DFT results

Formula & Space group & Case & observed & Method & Remark & Result \\
\hline
IrSnTe4 & C2/m & - & - & PBEsol & - & average DOS within approximately ±0.2 eV of the Fermi level 0.405 states/eV per atom; G$_{VRH}$ 23.51 GPa; Hill Young's modulus E$_H$ 61.19 GPa; Poisson's ratio (Hill) 0.301; longitudinal sound speed in the polycrystalline material 3.143 km s⁻¹; transverse wave speed c$_T$ in a polycrystalline solid 1.675 km s⁻¹ \\
SnGeSiN4 & Imma & - & - & MS0 & - & directionally averaged hole effective mass (harmonic mean) 0.621 m₀ \\
ZrIn2Al & I-4m2 & - & - & LDA (VWN) & - & computed band gap 0.00 eV \\
In3GaAsPSb2 & Cm & -1.5% biaxial strain in the (001) plane & - & HISS & - & computed smallest direct gap 0.514 eV; total energy per atom referenced to zero strain 4.401 meV per atom; mean biaxial stress (tension positive) -1.679 GPa \\
Zr$_2$CuZn & P4/mmm, tetragonal & on the lattice of Zr2AuZn & - & HSE06 & - & lowest optical phonon frequency at Γ (imaginary shown as negative) 93.03 cm-1 \\
AuInSn & Pmn2$_1$, orthorhombic & - & - & LDA (VWN) & - & average DOS within approximately ±0.4 eV of the Fermi level 0.427 states/eV per atom \\
ScPt$_2$Zn & Fmmm, orthorhombic & - & - & rMS-RPBEl & - & volume 15.7 Å3/atom \\
Cs2LiBiBr6 & Fm-3m & - & - & PBEsol & without LO-TO splitting & top zone-centre optical mode 213 cm-1 \\
BaAg$_2$Br$_8$ & I422, tetragonal & +2% uniaxial strain along [110] & - & r2SCAN & doubtful: it relaxed to a cell whose proportions differ from the given one's by over 8% & total energy per atom referenced to zero strain 0.846 meV per atom; uniaxial tensile stress (negative in compression) 0.390 GPa \\
Zn$_2$CdO$_3$ & Immm, orthorhombic & - & - & HSE06 & - & computed smallest direct gap 2.485 eV \\
MnFe$_2$Pt & R$\bar{3}$m, rhombohedral & - & - & BEEF-vdW & not the ground state & total magnetic moment per atom 2.28 μB/atom \\
GeTe & Cmc21 & on the lattice of SiTe & - & r2SCAN+rVV10 & - & average DOS within approximately ±0.2 eV of the Fermi level 0.173 states/eV per atom; mean Fermi velocity ⟨v$_F$⟩ 3.412 10⁵ m/s \\
TaVGe2Si2 & C2/m & - & - & PBEsol & - & electron-phonon resistivity at 300 K 12.0 μΩ·cm \\
NaLi2Au3C6 & R32 & - & - & r2SCAN & - & volume 17.6 Å3/atom \\
NaSrCaInBr$_6$ & R3, rhombohedral & - & - & PBEsol & - & electron effective mass 0.78 m₀ \\
Ti5VC3 & P31m & - & - & r2SCAN & - & average DOS within approximately ±0.2 eV of the Fermi level 0.955 states/eV per atom \\
MgCaAuAg & F$\bar{4}$3m, cubic & - & - & PET-OMat-S (machine-learned potential) & - & longitudinal sound speed in the polycrystalline material 2.867 km s⁻¹; transverse wave speed c$_T$ in a polycrystalline solid 0.901 km s⁻¹; elastic Debye temperature θ$_D$ 109.5 K \\
Ti3GeO8 & Pmmm & - & - & r2SCAN+D3(BJ) & without LO-TO splitting & top zone-centre optical mode 838 cm-1 \\
K$_2$CdGeCl$_6$ & R3, rhombohedral & - & - & r2SCAN & - & directionally averaged hole effective mass (harmonic mean) 0.802 m₀ \\
Rb$_2$SeO$_2$F$_4$ & I4/mmm, tetragonal & - & - & PBEsol & - & electron effective mass 1.05 m₀ \\
ZrIr$_2$In & I4/mmm, tetragonal & - & - & PBEsol & without LO-TO splitting & top zone-centre optical mode 222 cm-1 \\
Ba2LaRuO6 & R-3 & - & - & r2SCAN & not the ground state & E$_{form}$ -2.65 eV/atom \\
D022 tantalum trialuminide & - & +1.5% shear strain between [100] and [001] & - & r2SCAN & - & average DOS within approximately ±0.2 eV of the Fermi level 0.150 states/eV per atom; mean Fermi velocity ⟨v$_F$⟩ 3.370 10⁵ m/s; total energy per atom referenced to zero strain 1.282 meV per atom; τ$_{shear}$ 1.752 GPa \\
LaIn2BiTe4 & P2/m & +3.6% biaxial strain in the (001) plane, other dimensions held & - & LDA & - & total energy per atom referenced to zero strain 19.82 meV per atom; mean biaxial stress (tension positive) 2.497 GPa \\
BeZnGe2As4 & I-4 & +1% uniaxial strain along [110], other dimensions held & - & PBEsol & - & lowest optical phonon frequency at Γ (imaginary shown as negative) 81.66 cm-1 \\
Ni$_3$In$_2$Ge & P6/mmm, hexagonal & -2.4% biaxial strain in the (11-20) plane & - & PBEsol & - & unit-cell parameter a 4.909 angstrom; length of lattice vector c 4.341 angstrom; mass per unit volume 8.560 g/cm3; average nearest-neighbor distance 2.504 angstrom; minimum distance from In to its nearest neighbors 2.602 angstrom; distance from In to its farthest first-shell neighbor 2.876 angstrom \\
Ga$_2$AlP$_2$As & P$\bar{3}$m1, trigonal & - & - & PBEsol & - & lowest optical phonon frequency at Γ (imaginary shown as negative) 67.95 cm-1 \\
Ga$_5$P$_3$Se$_3$ & Pmm2, orthorhombic & - & - & PBEsol & doubtful & total (electronic + ionic) dielectric constant 12.4 \\
AgPdGa & P$\bar{6}$m2, hexagonal & - & - & HSE06 & without LO-TO splitting & top zone-centre optical mode 209 cm-1 \\
iron pyrite (FeS$_2$) & - & - & volume 13.24 Å³/atom (diffraction) & LDA & - & volume 12.4 Å3/atom \\
Pt2Cu5Ni & I4/mmm & - & - & PBEsol+DMFT & - & computed band gap 0.00 eV \\
WRe$_2$S$_5$Te & P3m1, trigonal & on the lattice of WTa2S5Te & - & r2SCAN+D3(BJ) & - & average DOS within approximately ±0.2 eV of the Fermi level 0.548 states/eV per atom \\